DFT results

orthorhombic ordered In0.5Ga0.5P [Cmmm] / PBEsol+D3 / cell volume per atom: 23.8 Å3/atom
orthorhombic CrIr [Pmma] / DFT-PBEsol / cell volume per atom: 12.7 Å3/atom
tetragonal AgAl [P4mm] / PET-OMat-S (machine-learned potential) / cell volume per atom: 16.9 Å3/atom [experimental value: AgAl (R-3m): volume = 17.18 Å³/atom (diffraction)]
double perovskite Ba2ScNbO6, under 16 GPa / SCAN+rVV10 / cell volume per atom: 12.8 Å3/atom
LaTaO4 [Cmc21], -2.4% biaxial strain in the (010) plane / DFT-PBEsol / cell volume per atom: 13.2 Å3/atom [experimental value: unstrained LaTaO4 (Cmc21): volume = 13.63 Å³/atom (diffraction)]
monoclinic Cs2Na3LiAs2 [Pm] / DFT (LDA) / cell volume per atom: 29.6 Å3/atom
ReSi [P213] / PET-OMat-S (machine-learned potential) / cell volume per atom: 13.9 Å3/atom [experimental value: volume = 13.61 Å³/atom (diffraction)]
tetragonal ZrNbGe2Sb2 [P4mm], -3% (001) biaxial strain / DFT-PBEsol / cell volume per atom: 18.8 Å3/atom